According to r²SCAN, andalusite (Al2SiO5) has a volume of 10.7 Å³/atom. In the lab, Al2SiO5 (Pnnm) shows a volume of 10.69 Å³/atom (diffraction). According to r2SCAN+rVV10, Ta3Al3Bi4 (P6/mmm) has a volume of 25.3 Å³/atom. At the r²SCAN level, WRe2OsC2 (P3m1) shows a shear modulus of 259 GPa and a Young's modulus of 642 GPa. According to r²SCAN, FeNi4GeTe2 (R3m) has a density of 7.51 g/cm³, a cohesive energy of 4.09 eV/atom and a states at Fermi level of 0.513 per eV per atom.